Calculated properties

cubic Sr<sub>6</sub>BiO<sub>8</sub> (space group Fm-3m) by DFT (r2SCAN) → critical tensile strain ε<sub>c</sub> at peak stress 24 %, σ<sub>ideal</sub> for tension along a cube edge 10.83 GPa
AlPS4 (space group P222) by r²SCAN+rVV10 → average volume per atom 25.2 Å³ per atom [lab value: volume 23.99 Å³/atom (diffraction)]
cubic Pb<sub>3</sub>SiTe<sub>4</sub>(100) surface (space group Pm-3m) by r²SCAN+rVV10 → surface energy 0.27 J/m2
monoclinic Sc<sub>2</sub>Ti<sub>3</sub>Si<sub>4</sub> (space group P2<sub>1</sub>/c) by DFT (r2SCAN) → modulus of rigidity (G) 91 GPa, elastic modulus 221 GPa
orthorhombic Ru<sub>3</sub>Al<sub>2</sub>Ge<sub>4</sub> (space group Cmcm) by PBEsol+DMFT at 600 K with a fixed double counting → share of the density of states projected onto magnetic ions at the poorer gap edge in dynamical mean-field theory (0 if there is no gap or a wide band sets it) 0.00 %
hexagonal Hf<sub>6</sub>NiGa<sub>2</sub>(20-21) surface (space group P-62m), treated as non-magnetic by DFT (r2SCAN) → surface energy 2.07 J/m2
rhombohedral La<sub>3</sub>ScO<sub>6</sub> (space group R-3) by DD-RSH-CAM with spin-orbit coupling → calculated E<sub>g</sub> 6.89 eV
orthorhombic Zr<sub>3</sub>Mn<sub>2</sub>Ga<sub>6</sub> (space group Pmmn) by DFT (r2SCAN) → bulk modulus 103 GPa
γ-tellurium dioxide (space group P2<sub>1</sub>2<sub>1</sub>2<sub>1</sub>) by diffusion Monte Carlo on cohesion (with LDA's fixed nodes, against r²SCAN) → diffusion Monte Carlo correction to the cohesive energy -0.22 eV atom⁻¹
tetragonal Pr<sub>2</sub>Mn<sub>3</sub>CoGe<sub>4</sub> (space group P-4m2) by DFT (r2SCAN) → crystal density 7.12 g/cm^3, formation energy with respect to competing phases 5 meV atom⁻¹, density of states at the Fermi level 0.31 per eV per atom
tetragonal BaSr<sub>4</sub>Ti<sub>5</sub>O<sub>15</sub> (space group P4/mmm) by hybrid DFT (HSE06) → calculated band gap including spin-orbit coupling 3.28 eV [lab value: Ba0.2Sr0.8TiO3 (alloy, Pm-3m): smallest direct gap 3.63 eV (film, optical transmission)]
rhombohedral VCo<sub>2</sub>Pd (space group R-3m), transition: Curie by r²SCAN linear response, Monte Carlo → linear-response Curie temperature T<sub>C</sub> 921 K